DFT results

At the PBE level, a (010) slab of Sc$_2$InAlN$_4$ (space group No. 12) (7.9 Å slab) shows an ionization potential (IP) of 4.01 eV.
According to PBEsol, the (0001) surface of Ti (space group P6/mmm) (7.5 Å film) has an average nearest-neighbor distance of 2.667 Å, a film thickness t from the outermost nuclear positions of 5.273 Å and a shortest interatomic distance d$_{min}$ of 2.602 Å.
According to r2SCAN, a substitutional lithium impurity at the zinc site (site 3 of 3) in ordered Mg$_{0.4}$Zn$_{0.6}$O (space group No. 8) (substituted fraction x = 1/9) has an a-axis length of 5.567 Å, a lattice parameter b of 3.214 Å, a lattice constant c of 13.23 Å, an average distance from the dopant site to its 4 nearest neighbors of 1.996 Å and a relative variation of the volume per atom of -0.985 %.
At the PBEsol level, a substitutional nickel impurity at the copper site in lautite (CuAsS) (substituted fraction x = 1/8) shows an average DOS within approximately ±0.4 eV of the Fermi level of 0.178 states/eV per atom.
According to PBE, half-Heusler TiNiSi has an atomic volume of 14.4 Å^3/atom. In experiments on TiNiSi (Pnma), the volume is 13.19 Å³/atom (diffraction).
According to PBEsol, a neutral indium vacancy in InSb (periodic cell with 32 atoms) has an average displacement of first-nearest-neighbor atoms away from the defect site of -0.499 Å and a maximum host-atom displacement of 0.499 Å.
At the revPBE level, a substitutional nitrogen impurity at the carbon site in Nb$_2$C (space group No. 164) (11.1% N doping, -1% biaxial strain in the (0001) plane) shows an average DOS within approximately ±0.4 eV of the Fermi level of 0.454 states/eV per atom.
According to PBEsol, Mg6SiSn2 (space group Immm) has a highest Γ-point phonon frequency of the simulation cell of 291.5 cm^-1.
According to rev-vdW-DF2, a 2D form of VOCl (space group No. 59) (1L nanosheet) has a magnetization M of 0.67 μB per atom.
At the PBE level, a substitutional magnesium impurity at the silicon site (site 1 of 5) in Si$_5$C (space group No. 12) (substituted fraction x = 1/20) shows an average DOS within approximately ±0.4 eV of the Fermi level of 0.157 states/eV per atom.
According to PBE, the (110) surface of Sc4GaN5 (space group C2/m) (8.9 Å film) has an ionization potential (IP) of 3.47 eV.
At the r2SCAN level, the (11-20) surface of ZnInAlO4 (space group R3m) (8.2 Å film) shows an ionization potential (IP) of 6.23 eV.
According to LAK, a 2D form of monoclinic InSe (space group No. 12) (2-layer-thick film) has an ionization potential (IP) of 5.70 eV.
According to r2SCAN, K$_2$Au$_3$ (space group No. 71) has a formation enthalpy of -0.38 eV/atom.
At the PET-OMat-S (machine-learned potential) level, SnGe4Se2Te3 (space group Cm) shows a G$_{VRH}$ of 17.77 GPa, an aggregate Young's modulus Y (VRH) of 44.55 GPa, a polycrystalline Poisson's ratio ν (Hill average) of 0.253, an aggregate compressional wave velocity V$_P$ of 3.074 km s⁻¹, a S-wave velocity of the polycrystalline material of 1.767 km s⁻¹ and a Θ$_D$ (elastic) of 193.1 K.
At the LDA level, AgAu$_3$Cd$_4$Sb$_4$ (space group No. 215) (remark: doubtful: it includes the strain energy of another functional's geometry) shows an AuCdSb–AgCdSb mixing energy (F$\bar{4}$3m endmembers as reference) of 1.150 meV atom⁻¹.
According to PBEsol, a (100) slab of β-Ga$_2$O$_3$ (space group No. 12) (11.9 Å slab) has an ionization potential (IP) of 7.07 eV.
At the PBEsol level, a substitutional zirconium impurity at the tantalum site in YTaW$_4$ (space group No. 216) (substituted fraction x = 1/4) shows an energy of substitution of -0.47 eV.
According to PBE, a sheet of PbSiAs2 (space group R3m) (1 layer) (remark: doubtful) has an ionization potential (IP) of 3.76 eV.
At the LDA level, a neutral scandium vacancy in Sc$_2$AlN$_3$ (space group No. 139) (periodic cell with 30 atoms) (remark: doubtful) shows a net spin magnetic moment per cell of 0.411 Bohr magnetons and a maximum local spin moment of 0.096 Bohr magnetons.
At the r2SCAN level, a (0001) slab of Al$_2$Cu (space group No. 164) (18.7 Å slab) (remark: doubtful: it includes the strain energy of another functional's geometry) shows a surface energy of 1.31 J/m^2.
At the r2SCAN level, a substitutional germanium impurity at the silicon site (site 3 of 4) in TiTaSi$_4$ (space group No. 38) (doped with 25% germanium) shows an average DOS within approximately ±0.4 eV of the Fermi level of 0.403 states/eV per atom.
According to PBEsol, fluorite-type MgF$_2$ has a calculated E$_{gap}$ of 6.27 eV. In the lab, MgF2 (P42/mnm) shows a band gap of 12.4 eV (reflectance).
At the PBEsol level, a substitutional barium impurity at the potassium site (9-fold site) in K$_4$HgP$_2$ (space group No. 166) (25% Ba doping, +0.8% biaxial strain in the (0001) plane) (remark: doubtful: the moment doesn't fit the electron count, so bands are partly filled on this k-mesh) shows a net spin magnetic moment per cell of 0.760 Bohr magnetons and a maximum local spin moment of 0.041 Bohr magnetons.